Task: estimate the DD-RSH-CAM result for orthorhombic BeCd4Se3Te2 [Imm2] (P = 3 GPa).
Answer: calculated minimum direct band gap 1.821 eV

Q: What does MACE-MPA-0 (machine-learned potential) give for cubic MgHfPtZn [F-43m]?
A: The lowest zone-center optical phonon frequency (negative if imaginary) is 88.30 cm⁻¹.

Experimentally, CB4Cl6O (R3m) has a volume of 22.69 Å³/atom (292 K, diffraction).
Q: What does r2SCAN+D3(BJ) give for rhombohedral CB4Cl6O [R3m]?
A: The volume is 21 Å³/atom.

Q: What does DFT-PBEsol give for MgLu2SnO6 [R-3] (on the lattice of MgLa2SnO6)?
A: The calculated E_gap is 3.3 eV.

Q: What does B3LYP give for rhombohedral SrAu6F8 [R-3]?
A: The calculated minimum direct band gap is 1.231 eV.

Q: What does DFT-HSE06 give for tetragonal W2IrRh [P4/mmm]?
A: The density of electronic states g(E) within roughly 0.2 eV on either side of the Fermi level is 0.307 states/eV per atom and the Fermi-surface average of vF is 10.20 10⁵ m/s.

Q: What does AM05 give for Fe2Al3 [I4/mmm]?
A: The net spin moment is 0.0 μB/atom.

Task: estimate the r2SCANh+SOC result for monoclinic GaAlTe3 [Cc].
Answer: volume 32 Å³/atom

Q: What does r2SCAN+D3(BJ) give for Li3TaSe2Te2 [Cmm2] (+1.5% uniaxial strain along [010])?
A: The ε(0) is 5.

Task: estimate the DFT-r2SCAN result for AlNbO4 [P2/c] (+2% biaxial strain in the (100) plane).
Answer: volume 10 Å³/atom

Task: estimate the DFT-PBEsol result for Co2SbAsS2 [P21] (+3% uniaxial strain along [001], other dimensions held).
Answer: lowest zone-center optical phonon frequency (negative if imaginary) 120.2 cm⁻¹

Q: What does DFT-HSE06 give for orthorhombic Ta3NbRh4In2 [Amm2] ((010) in-plane biaxial strain of +0.8%)?
A: The volume is 17 Å³/atom.

Task: estimate the DFT-PBEsol result for tetragonal Rb2TiCl4Br2 [I4/mmm] ((001) in-plane biaxial strain of +1.6%).
Answer: calculated E_gap 1.7 eV

Q: What does PET-OMAD-S (machine-learned potential) give for monoclinic KNaIn2I3Br [Pm]?
A: The incompressibility is 15 GPa.

Task: estimate the DFT (LDA) result for orthorhombic Zn2Cd2SSe2Te [Amm2] (remark: doubtful: the gap is so narrow that the bands may be inverted).
Answer: electron effective mass 0.06 m0

Task: estimate the PET-OMAD-S (machine-learned potential) result for monoclinic MgZn4Al2 [C2/m].
Answer: lowest zone-center optical phonon frequency (negative if imaginary) 78.29 cm⁻¹